First-principles data

murashkoite (iron(III) phosphide), +3% (001) biaxial strain; DFT (PBEsol); unit-cell parameter a: 5.252 Å; cell parameter along the b axis: 3.095 Å; unit-cell parameter c: 5.598 Å; crystal density: 6.337 g cm⁻³; average nearest-neighbour interatomic distance: 2.222 Å; smallest first-neighbour distance of phosphorus: 2.222 Å; vs experiment: FeP (orthorhombic MnP-type, Pnma): a = 5.203, b = 3.108, c = 5.802 Å (Pnma setting, powder X-ray diffraction, on the paper's own axes); unstrained FeP (orthorhombic, Pnma): density = 6.07 g/cm³
indium gallium oxide In3GaO6 in R3, #146; DFT (PBEsol); unit-cell parameter a: 5.387 Å; unit-cell parameter c: 14.22 Å; crystal density: 7.113 g cm⁻³; average nearest-neighbour interatomic distance: 2.048 Å; smallest first-neighbour distance of indium: 2.108 Å; longest In bond length in the first coordination shell: 2.276 Å
NdVZn5 intermetallic in Pnma, #62; DFT (PBE); unit-cell parameter a: 8.451 Å; cell parameter along the b axis: 5.293 Å; unit-cell parameter c: 10.87 Å
MnFeNiO4 in Imma, -0.8% uniaxial strain along [100]; DFT (PBEsol); unit-cell parameter a: 5.833 Å; cell parameter along the b axis: 5.778 Å; unit-cell parameter c: 8.165 Å; crystal density: 5.635 g cm⁻³; average nearest-neighbour interatomic distance: 1.908 Å; smallest first-neighbour distance of iron: 1.874 Å
Ta6CN5 in P2/m, at 3 GPa; DFT (PBEsol); unit-cell parameter a: 5.349 Å; cell parameter along the b axis: 3.106 Å; unit-cell parameter c: 7.561 Å; crystal density: 15.44 g cm⁻³; average nearest-neighbour interatomic distance: 2.168 Å; smallest first-neighbour distance of nitrogen: 2.172 Å
SrIr2 intermetallic in Fd-3m, #227; DFT (PBE); unit-cell parameter a: 7.752 Å; crystal density: 13.46 g cm⁻³; average nearest-neighbour interatomic distance: 2.898 Å; vs experiment: a = 7.7 Å (C15)
beryllium zinc sulfide BeZnS2 in P3m1, #156, -3% (0001) biaxial strain; DFT (PBE); unit-cell parameter a: 3.531 Å; unit-cell parameter c: 6.112 Å; crystal density: 3.486 g cm⁻³; average nearest-neighbour interatomic distance: 2.154 Å; smallest first-neighbour distance of zinc: 2.275 Å; longest Zn bond length in the first coordination shell: 2.324 Å
aluminium antimonide in F-43m, #216; DFT (PBE); unit-cell parameter a: 6.232 Å; crystal density: 4.082 g cm⁻³; average nearest-neighbour interatomic distance: 2.698 Å; smallest first-neighbour distance of aluminum: 2.698 Å; longest Al bond length in the first coordination shell: 2.698 Å; vs experiment: a = 6.135 Å (zinc blende), density = 4.26 g/cm³ (cubic, 298 K)
TiHfCN in P4/mmm, #123; DFT (PBEsol); unit-cell parameter a: 3.153 Å; unit-cell parameter c: 4.365 Å; crystal density: 9.657 g cm⁻³; average nearest-neighbour interatomic distance: 2.183 Å
Ge4SSe3 in Pm, #6; rev-vdW-DF2; unit-cell parameter a: 4.373 Å; cell parameter along the b axis: 3.842 Å; unit-cell parameter c: 10.93 Å; crystal density: 5.060 g cm⁻³; average nearest-neighbour interatomic distance: 2.541 Å; lattice parameter β (conventional cell): 90.33 °
vanadium selenide V2Se5 in I4/mmm, #139; DFT (PBEsol); unit-cell parameter a: 6.386 Å; unit-cell parameter c: 11.48 Å; crystal density: 3.523 g cm⁻³; average nearest-neighbour interatomic distance: 2.303 Å; smallest first-neighbour distance of selenium: 2.252 Å; longest Se bond length in the first coordination shell: 2.341 Å
Ba3Mn2O6 in R-3c; PBE+U; unit-cell parameter a: 10.21 Å; unit-cell parameter c: 11.36 Å
zirconium tungsten titanium carbide ZrW3TiC5 in R3m, #160, +2.4% (0001) biaxial strain; DFT (PBEsol); unit-cell parameter a: 3.189 Å; unit-cell parameter c: 37.22 Å; crystal density: 11.41 g cm⁻³; average nearest-neighbour interatomic distance: 2.198 Å; smallest first-neighbour distance of zirconium: 2.276 Å; longest Zr bond length in the first coordination shell: 2.334 Å
scandium zinc tin oxide Sc2ZnSnO6 in P-6m2, #187; DFT (PBEsol); unit-cell parameter a: 3.482 Å; unit-cell parameter c: 11.40 Å; crystal density: 5.132 g cm⁻³; average nearest-neighbour interatomic distance: 2.009 Å; smallest first-neighbour distance of scandium: 2.067 Å; longest Sc bond length in the first coordination shell: 2.067 Å
Ga5PSb4 in P4/mmm, #123, pressurized to 4.5 GPa; DFT (r2SCAN); unit-cell parameter a: 3.520 Å; crystal density: 7.117 g cm⁻³; average nearest-neighbour interatomic distance: 2.905 Å; smallest first-neighbour distance of antimony: 3.007 Å; longest Sb bond length in the first coordination shell: 3.520 Å; dilatation ΔV/V: -6.897 %
FeAs4 in C2/c, +1.5% biaxial strain in the (100) plane; DFT (PBEsol); unit-cell parameter a: 5.424 Å; cell parameter along the b axis: 11.21 Å; unit-cell parameter c: 12.01 Å; crystal density: 6.468 g cm⁻³; average nearest-neighbour interatomic distance: 2.335 Å; smallest first-neighbour distance of arsenic: 2.311 Å
hafnium cobalt silicide HfCoSi2 in Pmmm, #47; DFT (PBEsol); unit-cell parameter a: 3.746 Å; cell parameter along the b axis: 3.770 Å; unit-cell parameter c: 3.864 Å; crystal density: 8.935 g cm⁻³; average nearest-neighbour interatomic distance: 2.657 Å
iron diarsenide in Pnnm, #58; DFT (PBEsol); unit-cell parameter a: 5.252 Å; cell parameter along the b axis: 5.911 Å; unit-cell parameter c: 2.842 Å; crystal density: 7.743 g cm⁻³; average nearest-neighbour interatomic distance: 2.328 Å; vs experiment: a = 5.301, b = 5.986, c = 2.882 Å (diffraction, on the paper's own axes), density = 7.477 g/cm³ (orthorhombic, 300 K)
ZnFeNiO4 in Imma, +1% biaxial strain in the (100) plane; DFT (PBE); unit-cell parameter a: 5.749 Å; cell parameter along the b axis: 5.885 Å; unit-cell parameter c: 8.446 Å; crystal density: 5.670 g cm⁻³; average nearest-neighbour interatomic distance: 1.929 Å; smallest first-neighbour distance of nickel: 1.980 Å
MnFeAlSb in P21, +3% uniaxial strain along [001]; DFT (PBE); unit-cell parameter a: 4.834 Å; cell parameter along the b axis: 4.916 Å; unit-cell parameter c: 5.059 Å; crystal density: 7.169 g cm⁻³; average nearest-neighbour interatomic distance: 2.509 Å; smallest first-neighbour distance of aluminum: 2.464 Å
TiNb3C2N2 in P3m1, #156, +0.5% (0001) biaxial strain; DFT (r2SCAN); unit-cell parameter a: 3.012 Å; unit-cell parameter c: 22.56 Å; crystal density: 7.094 g cm⁻³; average nearest-neighbour interatomic distance: 2.216 Å; smallest first-neighbour distance of nitrogen: 2.218 Å; longest N bond length in the first coordination shell: 2.298 Å
Ge2PBr, sheet; DFT (PBE); unit-cell parameter a: 3.780 Å; cell parameter along the b axis: 4.611 Å; average nearest-neighbour interatomic distance: 2.505 Å; thickness between the outermost atoms: 8.652 Å; smallest first-neighbour distance of phosphorus: 2.422 Å; longest P bond length in the first coordination shell: 2.492 Å
Hf2WMo3N6 in P3m1, -2.25% biaxial strain in the (0001) plane; DFT (r2SCAN); unit-cell parameter a: 2.847 Å; unit-cell parameter c: 17.49 Å; crystal density: 12.34 g cm⁻³; average nearest-neighbour interatomic distance: 2.180 Å; smallest first-neighbour distance of tungsten: 2.172 Å; longest W bond length in the first coordination shell: 2.179 Å
Ni4GeSi3 in R3, #146; DFT (PBEsol); unit-cell parameter a: 6.360 Å; unit-cell parameter c: 7.897 Å; crystal density: 7.053 g cm⁻³; average nearest-neighbour interatomic distance: 2.360 Å; smallest first-neighbour distance of silicon: 2.341 Å; longest Si bond length in the first coordination shell: 2.824 Å